{"compound": "Al3InN4(010) surface", "space_group": "Cm", "system": "6.4 Å film", "method": "GGA-PBEsol", "calculated smallest direct gap [eV]": 1.790}
{"compound": "In4Se3S", "space_group": "C2/m", "system": "sheet, 2 layers", "method": "revPBE+D3", "calculated smallest direct gap [eV]": 1.310}
{"compound": "zinc-blende SiGe", "space_group": "F-43m", "method": "GGA-PBEsol", "calculated smallest direct gap [eV]": 1.266}
{"compound": "BN", "space_group": "Fmm2", "method": "r²SCAN", "calculated smallest direct gap [eV]": 5.166, "expt.": "BN (hexagonal (layered), P63/mmc): smallest direct gap = 6.42 eV (film, 300 K, photocurrent excitation spectroscopy)"}
{"compound": "alpha-SnSe", "method": "rev-vdW-DF2", "calculated smallest direct gap [eV]": 0.722, "expt.": "smallest direct gap = 1.2 eV (orthorhombic, 300 K)"}
{"compound": "LiOH", "space_group": "P4/nmm", "system": "2D sheet, 2 layers", "method": "PBE+D3(BJ)", "calculated smallest direct gap [eV]": 3.913}
{"compound": "diamond-cubic Ge(001) surface", "space_group": "Fd-3m", "system": "14.4 Å film, hydrogen-capped", "method": "HSE", "calculated smallest direct gap [eV]": 1.271}
{"compound": "Bi3SbSe3Te3", "space_group": "Cm", "system": "2D sheet, 2 layers", "method": "HSE", "calculated smallest direct gap [eV]": 0.897}
{"compound": "SnGeS2Se2", "space_group": "P2/m", "system": "2D sheet, 2 layers", "method": "LDA", "remark": "doubtful: the gap is so narrow that the bands may be crossed or inverted", "calculated smallest direct gap [eV]": 0.290}
{"compound": "Tl2O", "space_group": "R-3m", "system": "2D sheet, 4 layers", "method": "optB86b-vdW", "calculated smallest direct gap [eV]": 0.864}
{"compound": "InGaO3", "space_group": "R-3", "method": "WC", "calculated smallest direct gap [eV]": 1.526, "expt.": "InGaO3 (β-Ga2O3 type, C2/m): band gap = 3.3 eV (approximate)"}
{"compound": "orthorhombic tridymite (SiO2)", "space_group": "C2221", "method": "HSE06@PBE", "calculated smallest direct gap [eV]": 7.293, "expt.": "SiO2 (P42/mnm): optical gap = 8.75 eV (single crystal, 290 K, optical absorption threshold)"}
{"compound": "BeCdHgSe3(11-20) surface", "space_group": "P3m1", "system": "6.1 Å film", "method": "GGA-PBEsol", "calculated smallest direct gap [eV]": 1.491}
{"compound": "PbSnTe2", "system": "slab model of the (110) surface, about 10 Å thick ({100} on the underlying cubic axes), with Ge for the outermost Sn", "method": "HSE06@PBE", "calculated smallest direct gap [eV]": 0.741}
{"compound": "orthorhombic ZnGeN2(100) surface", "system": "13.6 Å film", "method": "PBE0@PBE", "calculated smallest direct gap [eV]": 3.142, "expt.": "bulk ZnGeN2 (orthorhombic, Pna21): band gap = 3.3 eV"}
{"compound": "Al2O3(11-20) surface", "space_group": "R3m", "system": "7.6 Å film", "method": "HSE06@PBE", "calculated smallest direct gap [eV]": 5.095, "expt.": "bulk Al2O3 (α, R-3c): band gap = 8.8 eV (300 K)"}
{"compound": "Ru2GeSi", "space_group": "P21", "method": "HSE", "remark": "doubtful: the step to a band edge, which was taken from another method's bands, may not hold here", "calculated smallest direct gap [eV]": 0.663, "expt.": "RuSi0.5Ge0.5 (alloy, P213): band gap = 0.2 eV (electrical transport)"}
{"compound": "AlGaN2(11-20) surface", "space_group": "P3m1", "system": "7.9 Å film", "method": "PBE0@PBE", "calculated smallest direct gap [eV]": 4.142}
{"compound": "Cd2ZnTe3(11-20) surface", "space_group": "P3m1", "system": "6.9 Å film", "method": "HSE06@PBE", "calculated smallest direct gap [eV]": 2.208}
{"compound": "InAlPSb(11-20) surface", "space_group": "R3m", "system": "4.3 Å film", "method": "HSE06@PBE", "calculated smallest direct gap [eV]": 2.441}
{"compound": "Sb4Se3Te3", "space_group": "C2/m", "system": "(010) surface, 6.2 Å film", "method": "WC", "remark": "doubtful: the gap is so narrow that the bands may be crossed or inverted", "calculated smallest direct gap [eV]": 0.052}
{"compound": "SrCa2F6(10-10) surface", "space_group": "P-3m1", "system": "6.8 Å film", "method": "HSE06@PBE", "calculated smallest direct gap [eV]": 8.122}
{"compound": "PbFI", "space_group": "P4/nmm", "system": "sheet, 1 layer", "method": "HSE06@PBE", "calculated smallest direct gap [eV]": 3.618}
{"compound": "wurtzite GaN(10-10) surface", "system": "5.5 Å film", "method": "vdW-DF2", "calculated smallest direct gap [eV]": 2.009, "expt.": "bulk GaN (P63mc): band gap = 3.39 eV (bulk)"}